MS1 run on BaSrBi2O6 in No. 8 finished: V/N = 16.4 Å³/atom
r2SCAN+D3(BJ) run on C10H6Tl2F4N4 in No. 12, at 3 GPa finished: V/N = 10.6 Å³/atom
rev-vdW-DF2 run on 1T'-TaTe2 in C2/m, at 4.5 GPa finished: V/N = 24.3 Å³/atom [measured: TaTe2 (C2/m) at ambient pressure: volume = 26.32 Å³/atom (diffraction)]
SevenNet-0 (machine-learned potential) run on MnIrCoAl in P4222 finished: V/N = 13.0 Å³/atom
GGA-PBEsol run on Na2Li2TiS2O2 in No. 12, at 8 GPa finished: V/N = 12.2 Å³/atom
GGA-PBEsol run on TaTiNb5Pd in No. 71, -2.4% uniaxial strain along [100] finished: V/N = 16.8 Å³/atom
GGA-PBEsol run on AgCu2Al3 in P-3m1 finished: V/N = 14.1 Å³/atom
OFR2 run on La2Ti2HfZrPt4 in No. 21 finished: V/N = 21.6 Å³/atom
GGA-PBEsol run on YCoGe2 in No. 63 finished: V/N = 17.2 Å³/atom
GGA-PBEsol run on FeCSi in C2/m, spins ferromagnetic finished: V/N = 9.4 Å³/atom
GGA-PBEsol run on ZrAlNi6 in P4/mmm finished: V/N = 11.8 Å³/atom
GGA-PBEsol run on Zr2Mn6B in Fm-3m, spins parallel finished: V/N = 12.7 Å³/atom
r²SCAN run on IrIn2BiO8 in Cmmm, +1.6% biaxial strain in the (001) plane finished: V/N = 13.1 Å³/atom
HSE run on LiYTi2O6 in No. 146, +1% uniaxial strain along [11-20] finished: V/N = 10.9 Å³/atom
PET-OMat-S (machine-learned potential) run on Sr2LuBiO6 in No. 12, +1.6% biaxial strain in the (010) plane finished: V/N = 15.3 Å³/atom
r²SCAN run on SrMgNi2Si2 in No. 164 finished: V/N = 17.5 Å³/atom